First-principles data

When Ba2AgC (Cmce) is calculated with r2SCAN meta-GGA, the atomic volume is 32.4 A^3/atom. We ran r2SCAN+rVV10 on GeWTe3 (P-1) and found that its calculated density is 7.77 g/cc, its decomposition energy ΔE_d (compound minus competing phases) is 18 meV/atom, its cohesive energy is 4.07 eV/atom and its electronic density of states at the Fermi level N(E_F) is 0.10 per eV per atom. When Mg2TiNbO5N (P1) is calculated with r2SCAN meta-GGA, the elastic shear modulus is 88 GPa and the modulus of elasticity is 224 GPa. We ran r2SCAN+U on MnAlZrO5 (P21/c) and found that its formation energy per atom is -3.03 eV/atom. We ran r2SCAN meta-GGA on Mn3WN4 (Pmn21) and found that its stabilisation energy of the lowest-energy order found (collinear or non-collinear) with respect to the candidate's own magnetic order is 0.0 meV per magnetic atom, its energy lowering due to spin noncollinearity with the structure frozen is 0.0 meV per magnetic atom, its E(lowest collinear) − E(noncollinear) is 0.0 meV per magnetic atom, its stabilisation energy of non-coplanar magnetic order with respect to the lowest-energy planar or collinear order is 0.0 meV per magnetic atom, its energy gain of the most stable spin configuration, collinear or otherwise, over ferromagnetic alignment is 276 meV per magnetic atom and its magnetization allowing for noncollinear spins is 0.00 T. When CeVO4 (P21/m) is calculated with r2SCAN meta-GGA, the bulk elastic modulus is 63 GPa. Measurements on CeVO4 (I41/amd) find a bulk modulus of 112 GPa (powder, high-pressure XRD). We ran DFT (PBEsol) on La2NbAg (P4/nmm) and found that its atomic volume is 26.0 A^3/atom. We ran r2SCAN meta-GGA on MnPdGe2 (P-3m1) and found that its formation energy per atom is -0.21 eV/atom. When Mn2Al9 (Amm2) is calculated with r2SCAN meta-GGA, the formation energy per atom is -0.14 eV/atom. When MoCrB4 (P3m1) is calculated with r2SCAN meta-GGA, the elastic shear modulus is 225 GPa and the modulus of elasticity is 530 GPa. When ScNb2Pd (P4/nmm) is calculated with r2SCAN meta-GGA, the net spin moment is 0.01 μB per atom. When Ba3NiO5 (I4/mcm) is calculated with r2SCAN meta-GGA, the elastic shear modulus is 35 GPa and the modulus of elasticity is 92 GPa. We ran HSE06 fit to orders, Monte Carlo on SrOs2O6 (R32) (remark: classical, and 1990 K with the quantum factor) and found that its T_N (HSE06, fit to magnetic configurations) is 1011 K. When Ag2TeO3(001) (P21/c) is calculated with r2SCAN meta-GGA, the ionization potential is 5.16 eV. We ran r2SCAN+rVV10 on Y2ZnAs2Se (P63mc) and found that its formation energy per atom is -1.48 eV/atom. We ran r2SCAN meta-GGA on Cu2Au4O3 (Pm) and found that its formation energy per atom is -0.36 eV/atom. When half-Heusler MnPtSn is calculated with r2SCAN meta-GGA, the elastic shear modulus is 31 GPa and the modulus of elasticity is 84 GPa. We ran HSE06+D3 on Cd2SbAs (Pca21) and found that its K_HSE06 is 60 GPa, its elastic shear modulus μ at the HSE06 level is 26 GPa, its HSE06 Young's modulus is 67 GPa, its Pugh's ratio B/G is 2.34 and its minimum shear modulus is 16.6 GPa. When β-B2O3(110) is calculated with r2SCAN meta-GGA, the specific surface energy is 0.63 J/m2. Measurements on B2O3 (phase not stated) find a mean surface energy of 0.096 J/m² (solid). When PtTiF7 (P-1) is calculated with r2SCAN+rVV10, the net spin moment is 0.00 μB per atom. We ran r2SCAN meta-GGA on LiPt2H7 (I4/mmm) and found that its calculated density is 7.36 g/cc, its decomposition energy ΔE_d (compound minus competing phases) is 39 meV/atom, its cohesive energy is 3.08 eV/atom and its electronic density of states at the Fermi level N(E_F) is 0.07 per eV per atom. We ran r2SCAN meta-GGA on Zn2Ti3O8 (P21/c) and found that its bulk elastic modulus is 104 GPa. We ran HSE06 hybrid DFT on Cd3IrO6 (R-3) and found that its theoretical smallest direct band-gap energy E_g,dir is 1.72 eV, its calculated density is 7.76 g/cc and its decomposition energy ΔE_d (compound minus competing phases) is 29 meV/atom. We ran r2SCAN+rVV10 on BiCu3O4 (Ibam) and found that its atomic volume is 13.4 A^3/atom.